Calculated properties

crystal	space group	case	method	remark	result	expt.
CoGe2	C2/m, #12	-	HSE03	-	calculated VBM–CBM gap 0.00 eV	CoGe2 (phase not stated): band gap = 0 eV (metallic, no gap)
Au2NiSn	P4/mmm, #123	-	LDA	-	E_f 0.07 eV atom⁻¹	-
Hg3Se3Te4Zn4	R3m, #160	(0001) plane strained biaxially by +2%	HSE06	-	calculated VBM–CBM gap 0.33 eV	-
AgScSe2	P-3m1, #164	(10-10) plane strained biaxially by +2.25%	HSE06	-	calculated VBM–CBM gap 1.42 eV	-
O9Sr3Ta2Ti	P-3m1, #164	-	PBEsol+DMFT	-	largest paramagnetic-state d-shell local moment at long times 0.261 Bohr magnetons; largest equal-time local magnetic moment of any d shell 1.346 Bohr magnetons; quasiparticle mass enhancement 1/Z 1.230	-
KCrF6	R-3	spins up-up-down	PBEsol	-	⟨dNN⟩ 1.905 angstrom	-
Fe2O7P2	C2/m, #12	-0.5% uniaxial deformation along [010]	r2SCAN	-	magnetic moment per atom 0.73 Bohr magnetons per atom	-
BiF6Ir	R-3, #148	-	r2SCAN	-	atomic volume 14.9 Å3/atom	-
CdHgSeTe4Zn3	Pm, #6	-1.5% uniaxial deformation along [010]	r2SCAN	-	lattice constant a 7.654 angstrom; unit cell dimension b 4.325 angstrom; length of lattice vector c 18.21 angstrom; volumetric mass density 6.121 g/cm³; ⟨dNN⟩ 2.637 angstrom; smallest first-neighbour distance of mercury 2.773 angstrom	-
Zr4VC3N2	R-3m	-	vdW-DF-C09	doubtful: it includes the strain energy of another functional's geometry	E_f -1.43 eV atom⁻¹	-
bct Sn	I4/mmm, #139	-	LDA	-	density of states within about 0.2 eV of the Fermi energy 0.535 states/eV per atom; ⟨vF⟩ 15.12 10⁵ m/s; polycrystalline shear modulus in the Voigt-Reuss-Hill approximation 11.68 GPa; polycrystalline Young's modulus (Hill) 32.77 GPa; elastic stiffness coefficient c11 63.41 GPa; elastic stiffness coefficient c12 49.29 GPa	Sn (I41/amd): shear modulus = 18 GPa (cast); Sn (β (tetragonal), I41/amd): Young's modulus = 44 GPa
Sn2In2Te5	P3m1	P3m1 order with 21% unlike pairs	r²SCAN+rVV10	-	density of states within about 0.4 eV of the Fermi energy 0.343 states/eV per atom; E − E(P-3m1 order, 29% unlike pairs) -0.527 meV per atom	-
Ga4MnNi5	P4/mmm, #123	at a pressure of 10 GPa	r2SCAN	-	lattice constant a 2.856 angstrom; length of lattice vector c 13.99 angstrom; volumetric mass density 9.127 g/cm³; ⟨dNN⟩ 2.450 angstrom; smallest first-neighbour distance of nickel 2.436 angstrom; longest Ni bond length in the first coordination shell 2.868 angstrom	-
Al2MoTi3	P4/mmm, #123	at a pressure of 8 GPa	PET-MAD-S 1.6 (machine-learned potential)	-	atomic volume 15.1 Å3/atom	-
CdCeZn	P-62m, #189	-	MACE-MPA-0 (machine-learned potential)	-	E_f -0.23 eV atom⁻¹	-
MgO	Fm-3m	-	QSGW	-	calculated VBM–CBM gap 8.72 eV	band gap = 7.7 eV (approximate)
C30H20OTe	P-1, #2	-	TM	-	hole effective mass mh* harmonically averaged over directions 3.194 m_e	-
MnPd	P4/mmm	-	optB86b-vdW	-	atomic volume 14.2 Å3/atom	volume = 14.84 Å³/atom (diffraction)
Kr	R-3m, #166	-	HSE06+D3	-	atomic volume 55.8 Å3/atom	-
Au2PdY4Zn	R-3m, #166	+2% uniaxial deformation along [11-20]	HSE06	-	density of states within about 0.2 eV of the Fermi energy 0.447 states/eV per atom	-
MoNiSi7W3	Pmm2, #25	-	PBEsol	-	lattice constant a 3.239 angstrom; unit cell dimension b 8.414 angstrom; length of lattice vector c 6.599 angstrom; volumetric mass density 8.335 g/cm³; ⟨dNN⟩ 2.446 angstrom	-
MgMnO6Sn2	R3, #146	-	r2SCAN	-	maximum local spin moment 4.339 Bohr magnetons	-
AgCu3	P4/nmm, #129	-	r2SCAN	-	lattice constant a 2.760 angstrom; length of lattice vector c 13.62 angstrom; volumetric mass density 9.557 g/cm³; ⟨dNN⟩ 2.538 angstrom	-
CO2	P42/mnm, #136	at a pressure of 0.5 GPa	LDA	-	calculated VBM–CBM gap 7.02 eV	-